* rhombohedral Zr3Ti5N8 [R-3m, no. 166], (01-12) facet: r²SCAN surface energy 1.47 J/m²
* orthorhombic WMoB [Fmmm, no. 69]: r²SCAN volume 12.2 Å³ per atom
* LaNi4Cu [P-6m2]: r²SCAN elongation of the equilibrium shape 1.18, flatness of the equilibrium shape 1, share of the equilibrium shape on its main form of face 33 %, mean surface energy of the equilibrium shape 1.768 J/m², formation energy of a 5 nm particle -0.029 eV per atom, sphericity of the equilibrium shape 0.97
* tetragonal Fe5B3 [I4/mcm, no. 140]: r²SCAN volume 9.0 Å³ per atom
* orthorhombic La3Cu3In [Cmcm, no. 63]: r²SCAN volume 24.1 Å³ per atom
* α-CaSiO3 [C2/c, no. 15]: an estimate of Ce³⁺'s light (r²SCAN+U ΔSCF and a learned potential's force constants, scaled to measurement) estimated energy of Ce³⁺'s 5d-4f emission 3.42 eV
* HfTa2N [P4/nmm], (001) surface: PET-MAD, on structures that it relaxed and DFT didn't (remark: on (001), O next to Hf, H to Hf and N) barrier to splitting adsorbed H2O by a learned potential, which relaxed the structures 0.27 eV, transition-state energy for splitting H2O by a learned potential, which relaxed the structures -0.45 eV
* orthorhombic TaGa [Cmcm, no. 63]: r²SCAN+rVV10 volume 16.0 Å³ per atom
* orthorhombic TaNbS4 [Pmmn, no. 59], (100) facet: r²SCAN+D4 surface energy 0.15 J/m²
* olivine LiMgAsO4: r²SCAN+rVV10 bulk modulus 91 GPa
* orthorhombic NbRuP [Pnma, no. 62], (210) facet: r²SCAN surface energy 2.14 J/m²
* hexagonal Cr5N6 [P63/mcm, no. 193], S_i: r²SCAN volume that one added S atom takes up 18.2 Å³, change of the cell's net moment with one S atom added 2 μB